compound  space group  method  valency of the f-element ion within the Hubbard-I approximation  VB → f electron transfer energy in the Hubbard-I limit [eV]
CeHSe  I4₁md, #109  the Hubbard-I limit (on PBEsol, with multiplets scaled to measurement)  3  5.5